DFT results

Within r2SCAN, Ca3Y2Te3Se2 (space group R3m) is found to have a compression modulus of 53 GPa.
rhombohedral Sb₃AsO₆ (space group R-3m) was studied in r²SCAN+rVV10, where its compression modulus equals 23 GPa.
In experiments on CrVO4 (orthorhombic CrVO4-type (phase III), Cmcm), the bulk modulus is 63 GPa (300 K, high-pressure powder XRD). Within r²SCAN+U, monoclinic chromium vanadate (space group Cc) is found to have a compression modulus of 145 GPa.
triclinic cupric oxide (space group P-1) was studied in r²SCAN+U, where its compression modulus equals 132 GPa.
tetragonal Mg₇ZnO₈ (space group P4/mmm) was studied in r2SCAN, where its compression modulus equals 170 GPa.
tetragonal iron telluride (space group I-4m2) was studied in r²SCAN+rVV10, where its compression modulus equals 47 GPa.
Within r²SCAN+U, NaAg3Bi2Ni4V6O24 (space group I212121) is found to have a compression modulus of 116 GPa.
cubic LiBeSb (space group F-43m) was studied in r²SCAN+rVV10, where its compression modulus equals 59 GPa.
Within r²SCAN+rVV10, orthorhombic NaPbLaTe₃ (space group Imm2) is found to have a compression modulus of 36 GPa.
Within r²SCAN+rVV10, Sr2GeAs4 (space group I-42d) is found to have a compression modulus of 43 GPa.
orthorhombic K₂Pt₂Ge (space group C222₁) was studied in r2SCAN, where its compression modulus equals 46 GPa.
tetragonal CsVO₂ (space group I-42d) was studied in r²SCAN+U, where its compression modulus equals 57 GPa.
Within r2SCAN, rhombohedral AgPd₂Al₅O₁₀H₂ (space group R-3m) is found to have a compression modulus of 200 GPa.
Within r²SCAN+rVV10, tetragonal In₂SeS₂ (space group I4₁md) is found to have a compression modulus of 21 GPa.
tetragonal ZnMn₄Fe₃N₈ (space group P-4m2) was studied in r2SCAN, where its compression modulus equals 162 GPa.
tetragonal lead tellurite was studied in r2SCAN, where its compression modulus equals 29 GPa.
Within r2SCAN, tetragonal LaCu₂P₂ (space group I4/mmm) is found to have a compression modulus of 103 GPa.
Experimentally, V2O3 (α-Al2O3 type (trigonal), R-3c) has a bulk modulus of 167.82 GPa (single crystal, 298 K, isothermal, Hill average, ultrasonic pulse). Within r²SCAN+U, monoclinic vanadium sesquioxide is found to have a compression modulus of 216 GPa.
tetragonal Ba₃Dy₂Ag₂O₅Te₂ (space group I4/mmm) was studied in r²SCAN+rVV10, where its compression modulus equals 77 GPa.
orthorhombic FeTeO₃ (space group Pnma) was studied in r²SCAN+U, where its compression modulus equals 77 GPa.
rhombohedral barium cerate (space group R-3) was studied in r2SCAN, where its compression modulus equals 88 GPa.
orthorhombic distrontium cerate (space group Pnma) was studied in r2SCAN, where its compression modulus equals 37 GPa.
Within r²SCAN+U, triclinic CuSnF₆ (space group P-1) is found to have a compression modulus of 29 GPa.
monoclinic Ag₄CdSi₂Te₇ (space group C2) was studied in r2SCAN, where its compression modulus equals 44 GPa.
Mg2CrTi2O8 (space group P21/c) was studied in r²SCAN+U, where its compression modulus equals 182 GPa.
Within r²SCAN+rVV10, trigonal Mg₃H₄O (space group P-3m1) is found to have a compression modulus of 35 GPa.
Within r²SCAN+rVV10, cubic VGa₃Sb₄ (space group P-43m) is found to have a compression modulus of 55 GPa.
Within r2SCAN, cubic HfTiNb₂ (space group F-43m) is found to have a compression modulus of 128 GPa.
tetragonal YMg₂Si₂ (space group P4/mmm) was studied in r2SCAN, where its compression modulus equals 74 GPa.
Within r2SCAN, hexagonal TiRe₄N₃ (space group P6₃/mmc) is found to have a compression modulus of 389 GPa.
orthorhombic Ra₂Pd₂Au (space group Cmmm) was studied in r2SCAN, where its compression modulus equals 45 GPa.
Experiment gives ZrTi (alloy, P63/mmc) a bulk modulus of 93.4 GPa (298 K, ultrasonic sound velocities). hexagonal ZrTi (space group P-6m2) was studied in r2SCAN, where its compression modulus equals 101 GPa.